{"formula": "tetragonal TaCu₂Ga₃", "sg": "P4/mmm", "xc": "PET-OMat-S (machine-learned potential)", "average volume per atom [Å³ per atom]": 14.9}
{"formula": "orthorhombic RuGa₂", "sg": "Fddd", "case": "biaxially strained by -1% in the (100) plane", "xc": "r2SCAN", "softest optical mode frequency at q = 0 (negative if unstable) [cm^-1]": 74.16, "lattice thermal conductivity at 300 K, averaged over x, y and z [W/m-K]": 8.697, "directionally averaged lattice thermal conductivity at 300 K without isotope scattering [W/m-K]": 8.959, "measured": "unstrained RuGa2 (Fddd): thermal conductivity 7 W/(m K) (polycrystal, 95% dense, 295 K, laser flash)"}
{"formula": "hexagonal cesium magnesium bromide", "sg": "P6₃/mmc", "xc": "HSE06+BSE", "refractive index at 589 nm including excitonic effects": 1.918}
{"formula": "monoclinic hafnium trisulfide", "sg": "P2₁/m", "case": "+1% [100] uniaxial strain", "xc": "PET-OMat-S+D3(BJ) (machine-learned potential)", "average volume per atom [Å³ per atom]": 20.0}
{"formula": "rhombohedral K₃Cu₃Sb₂", "sg": "R3̄m", "xc": "LDA", "compression modulus [GPa]": 27}
{"formula": "monoclinic Ta₂FeMo₂Ni", "sg": "C2/m", "xc": "r2SCAN", "avg. distance from Mo to its 6 NNs [angstrom]": 2.493}
{"formula": "trigonal LaYCu₂O₄", "sg": "P3̄m1", "xc": "BLYP", "average volume per atom [Å³ per atom]": 17.7}
{"formula": "greenockite (cadmium sulfide)", "case": "+2% [0001] uniaxial strain", "xc": "Stillinger-Weber (force field)", "strain energy per atom [meV atom⁻¹]": 3.393, "axial stress under uniaxial loading (tensile positive) [GPa]": 2.190}
{"formula": "orthorhombic V₂AlZn₅", "sg": "C222", "xc": "PBEsol", "calculated band gap Eg [eV]": 0.00}
{"formula": "tetragonal ScNaTe₂", "sg": "P4̄2₁m", "xc": "MS-B86bl", "average volume per atom [Å³ per atom]": 29.8}
{"formula": "orthorhombic boron nitride", "sg": "Fmm2", "case": "under +6.75% shear between [001] and [100]", "xc": "rVV10", "calculated Eg^dir [eV]": 4.497, "measured": "BN (hexagonal (h-BN), P63/mmc): smallest direct gap 6.4 eV (film, 300 K, photocurrent spectroscopy)"}
{"formula": "orthorhombic In₃BAs₄", "sg": "Pmm2", "xc": "r2SCAN", "softest optical mode frequency at q = 0 (negative if unstable) [cm^-1]": 45.99}
{"formula": "monoclinic Si₃C", "sg": "C2/m", "case": "biaxially strained by +0.75% in the (001) plane", "xc": "GFN1-xTB (tight binding)", "average volume per atom [Å³ per atom]": 16.4}
{"formula": "tetragonal Zn₂NiCu", "sg": "P4/mmm", "xc": "r²SCAN+rVV10", "enthalpy of formation [eV atom⁻¹]": -0.18}
{"formula": "orthorhombic In₃AlAs₃Sb", "sg": "Pmm2", "xc": "r2SCAN", "average volume per atom [Å³ per atom]": 28.4}
{"formula": "Nb3VC2N2", "sg": "R-3m", "xc": "HISS", "calculated band gap Eg [eV]": 0.00}
{"formula": "vacancy-ordered double perovskite Cs2TeBr6", "sg": "Fm-3m", "xc": "PBEsol+SOC", "harmonic mean of the directional hole effective masses [mₑ]": 1.945}
{"formula": "BaHgO2", "sg": "P63/mmc", "xc": "LDA", "remark": "doubtful: it includes the strain energy of another functional's geometry", "enthalpy of formation [eV atom⁻¹]": -1.84}
{"formula": "Zr2AuCu", "sg": "P4/mmm", "xc": "PBEsol", "enthalpy of formation [eV atom⁻¹]": -0.31}
{"formula": "tetragonal ScRhGa₅", "sg": "P4/mmm", "xc": "HSE06", "average volume per atom [Å³ per atom]": 16.9}
{"formula": "monoclinic W₂AlGaS₈", "sg": "Cm", "case": "under +4.5% shear between [010] and [100]", "xc": "LDA", "density of states N(E) averaged over approximately EF ± 0.4 eV [states/eV per atom]": 0.215, "strain energy per atom [meV atom⁻¹]": 5.900, "stress in shear [GPa]": 2.402}
{"formula": "wolframite-type magnesium molybdate", "case": "biaxially strained by -2.4% in the (001) plane", "xc": "r²SCAN+rVV10", "calculated Eg^dir [eV]": 2.988, "measured": "unstrained MgMoO4 (C2/m): band gap 4.97 eV (single crystal, optical absorption edge)"}
{"formula": "hcp Sc", "sg": "P63/mmc", "xc": "PBEsol", "ρλ along the c-axis [10⁻¹⁶ Ω m²]": 5.054}
{"formula": "titanite-type CaGe2O5", "sg": "C2/c", "case": "-1% uniaxial strain along [010]", "xc": "RS-DDH", "calculated band gap Eg [eV]": 5.72}